Pd$_{3}$Au$_{2}$In$_{2}$Sn in R3m, #160, (11$\bar{2}$0) surface, slab thickness = 4.4 Å | HSE06 | calculated electronic band gap 0.00 eV
Rh$_{8}$Pt in I4/mmm, #139, (110) surface, slab thickness = 11.4 Å | PBEsol | γ$_{surf}$ 2.88 J m-2
RuPdGaAl in Pmmm, #47, neutral vacancy on the palladium sublattice, 32-atom supercell, elemental reference states | r2SCAN | E$_{form}$ 1.38 eV
CaMn$_{2}$Bi$_{2}$ in P2$_{1}$/m, #11 | r2SCAN (remark: not the ground state) | ΔH$_{f}$ -0.35 eV per atom
HfRhNiZn in I$\bar{4}$m2, #119, (100) surface, slab thickness = 6.0 Å | TASK | average DOS within approximately ±0.2 eV of the Fermi level 0.649 states/eV per atom
HfTiMoCo in F$\bar{4}$3m, #216, ruthenium replacing cobalt, sublattice concentration 1/8 | PBEsol | average DOS within approximately ±0.4 eV of the Fermi level 0.935 states/eV per atom
TiIrP in P31m, #157, tellurium replacing phosphorus (9-fold site), sublattice concentration 1/9 | WC (remark: doubtful: it includes the strain energy of another functional's geometry) | substitution energy 3.10 eV
WMo$_{2}$Se$_{2}$Te$_{4}$ in P$\bar{6}$m2, #187, phosphorus replacing tellurium (site 2 of 2), sublattice concentration 1/16 | PBEsol | calculated electronic gap between occupied and empty levels 0.000 eV
AuAg$_{3}$ in I4/mmm, #139 | r2SCAN | lattice parameter along the a axis 4.106 Å | cell parameter along the c axis 8.227 Å
FeNi$_{5}$P in P4/mmm, #123 | HSE06 | average DOS within approximately ±0.4 eV of the Fermi level 0.198 states/eV per atom | near-E$_{F}$ spin polarization -4.78 % | maximum atom-resolved spin moment 3.606 μB
ScZrS$_{3}$ in P$\bar{6}$c2, #188 | LDA | average DOS within approximately ±0.4 eV of the Fermi level 0.292 states/eV per atom
La$_{2}$Zn$_{2}$In in P4/mbm, #127, (100) surface, slab thickness = 14.4 Å | HSE06 (remark: doubtful: it includes the strain energy of another functional's geometry) | γ$_{surf}$ 0.93 J m-2
YHfCoAs$_{2}$ in P6$_{3}$mc, #186 | r2SCAN | calculated electronic gap between occupied and empty levels 0.143 eV
SnSi$_{5}$Ge$_{6}$ in P2, #3, phosphorus replacing germanium (next to 3 Si and 1 Sn), sublattice concentration 1/12 | LDA+SOC | calculated electronic gap between occupied and empty levels 0.000 eV
InAl$_{2}$As$_{3}$ in Pmn2$_{1}$, #31, (100) surface, slab thickness = 6.2 Å | rev-vdW-DF2 | electron affinity (EA) 4.71 eV
Ni2Ru2MoTaSi6 in Cm | r2SCAN | average DOS within approximately ±0.4 eV of the Fermi level 0.382 states/eV per atom | alloy formation enthalpy from the R3m parent compounds TaRuNiSi$_{3}$ and MoRuNiSi$_{3}$ 3.497 meV/atom
ordered ZnSnP$_{1.5}$As$_{0.5}$ in C2, #5 | MACE-MPA-0 (machine-learned potential) | bulk modulus 69 GPa
MgIr$_{8}$ in I4/mmm, #139, (100) surface, slab thickness = 8.2 Å | PBEsol | γ$_{surf}$ 3.29 J m-2
Ti2Si3 in P63/mmc, Mn substituting for Ti, 1 in 16 | vdW-DF-C09 (remark: doubtful: it includes the strain energy of another functional's geometry) | substitution energy 1.40 eV
Mg$_{2}$C$_{3}$ (dimagnesium tricarbide) in C2/m, #12, calcium replacing magnesium, sublattice concentration 1/24 | HSE06 (remark: doubtful: it includes the strain energy of another functional's geometry) | substitution energy -0.48 eV
MgCdZn2Te4 in R3m, (11-20) surface, 11.0 Å film | BEEF-vdW | electron affinity (EA) 3.90 eV
ordered Cs$_{0.5}$Rb$_{0.5}$CdP in P$\bar{3}$m1, #164 | HSE06 | average electron effective mass 0.10 mₑ
Ba$_{3}$LaO$_{4}$ in C2/m, #12, (010) surface, slab thickness = 9.4 Å | r2SCAN | work function φ 2.52 eV
RbZn2BO3Cl2 in R32, Cd substituting for Zn, 25% Cd | HSE06 | calculated largest spacing between adjacent energy levels near the Fermi level 4.763 eV | calculated electronic gap between occupied and empty levels 4.763 eV [expt.: undoped RbZn2BO3Cl2 (R32): optical gap 6.25 eV (UV absorption edge)]